First-principles data

Task: estimate the PBE result for monoclinic Hf2ZrSnO8 (space group Cm).
Answer: ΔE_f -2.97 eV atom⁻¹

Task: estimate the PBEsol result for a (010)-oriented monoclinic SrSO3 surface (space group P21/m) (t_film = 7.9 Å).
Answer: avg. NN distance r_NN 1.732 Å, film thickness measured between the outermost atomic centers 7.459 Å and shortest nearest-neighbor distance 1.518 Å

Task: estimate the LDA result for N substituting for C in a sheet of C (under +1.5% of biaxial strain in its plane, 12.5% N) (remark: doubtful).
Answer: total spin moment per cell 0.000 μ_B and highest spin magnetic moment among all atomic sites 0.000 μ_B

Q: What does PET-OMAD-S (machine-learned potential) give for the (11-20) surface of MoP (space group P-6m2) (4.9 Å film)?
A: The surface energy per unit area is 2.49 J/m^2.

When unstrained VOCl (Pmmn) is measured, the ordered moment is 1.3 μB (for V, 2 K, neutron powder diffraction).
Task: estimate the rVV10 result for orthorhombic VOCl (space group Pmmn) (at a (001) biaxial strain of +1.5%).
Answer: highest spin magnetic moment among all atomic sites 1.509 μ_B

Q: What does PBE give for a (110)-oriented cubic Li2S surface (t_film = 4.0 Å)?
A: The IP is 5.21 eV.

Q: What does PBE+D3(BJ) give for P substituting for Se (site 2 of 3) in Ga4TeSe3 (space group P3m1) (1 in 12)?
A: The cell parameter a is 3.845 Å, the cell parameter along the c axis is 15.97 Å, the ⟨d⟩ from the doped site to its 3 NNs is 2.345 Å and the volume change per atom is -1.825 %.

Q: What does PET-MAD-S 1.6 (machine-learned potential) give for monoclinic PbTaSi2C2Ge2 (space group P2)?
A: The ΔE_f is 0.46 eV atom⁻¹.

Task: estimate the PBEsol result for a Mg_Hg⁰ center in rhombohedral MgHgS2 (space group R3m) (28-atom cell, μ_i = μ_i(pure element)) (remark: doubtful: it includes the strain energy of another functional's geometry).
Answer: ΔE_f -2.43 eV

Q: What does LDA give for a V_C⁰ center (site 4 of 6) in trigonal SnSi5C6 (space group P3m1) (48-atom cell, μ_i = μ_i(pure element)) (remark: doubtful: it includes the strain energy of another functional's geometry)?
A: The ΔE_f is 3.77 eV.

Q: What does SCAN give for an Al_Si center (site 1 of 2) in tetragonal HfZrSi2O8 (space group I-4m2) (1/6 substitution) (remark: doubtful: the moment doesn't fit the electron count, so bands are partly filled on this k-mesh)?
A: The calculated widest gap in the density of states around E_F is 5.019 eV and the calculated E_gap (HOMO-LUMO) is 0.000 eV.

As measured, PrNi2B2C (I4/mmm) has a band gap of 0 eV (metallic, no gap).
Q: What does PBEsol give for PrNi2B2C (space group I4/mmm)?
A: The calculated electronic band gap is 0.00 eV.

Q: What does PBE+D3(BJ) give for monoclinic Sb4P3Cl3 (space group Pm)?
A: The cell parameter a is 11.26 Å, the unit cell dimension b is 3.833 Å, the cell parameter along the c axis is 11.56 Å and the lattice angle β of the conventional cell is 90.26 degrees.

Q: What does LDA give for a V_Al⁰ center in beta-NiAl (Ni-rich limit, 32-atom supercell) (remark: doubtful: it includes the strain energy of another functional's geometry)?
A: The ΔE_f is 1.67 eV.

Q: What does PBE give for a C_N center (next to 2 Ge) in monoclinic NaLiGe2Si2N6 (space group Cm) (with 5.56% carbon)?
A: The calculated widest gap in the density of states around E_F is 2.011 eV and the calculated E_gap (HOMO-LUMO) is 1.075 eV.

Q: What does PBE give for Al2PAs (space group Cm)?
A: The calculated electronic band gap is 1.40 eV.

Task: estimate the PBE result for a sheet of CuNi2I6 (space group C2/m) (2 layers) (remark: not the ground state).
Answer: net spin moment 0.38 μB per atom

Q: What does PBEsol give for a (010)-oriented monoclinic HfTa2Nb2C5 surface (space group Cm) (t_film = 4.5 Å)?
A: The surface energy per unit area is 1.97 J/m^2.

Q: What does LDA give for a (111)-oriented cubic Te surface (space group Pm-3m) (t_film = 3.6 Å)?
A: The surface energy per unit area is 0.64 J/m^2.

Task: estimate the PBE result for a Ge_P center (next to 3 Al and 1 Ga) in monoclinic GaAl2PAs2 (space group Pm) (1/4 substitution).
Answer: cell parameter a 6.907 Å, unit cell dimension b 4.033 Å, cell parameter along the c axis 9.901 Å, ⟨d⟩ from the doped site to its 4 NNs 2.474 Å and volume change per atom 1.468 %

Q: What does PBEsol give for a (11-20)-oriented rhombohedral Ga5As2Sb3 surface (space group R3m) (t_film = 8.4 Å)?
A: The IP is 4.72 eV.

Q: What does PBE+D3(BJ) give for a sheet of WSSe (space group Cm) (1 layer)?
A: The IP is 5.33 eV.

Task: estimate the PBEsol result for the (100) surface of LaSi2NbO8 (space group I-4m2) (3.4 Å film).
Answer: surface energy per unit area 0.82 J/m^2

Q: What does PBE give for a (110)-oriented cubic NbMo surface (space group Pm-3m) (t_film = 13.7 Å)?
A: The WF is 4.48 eV.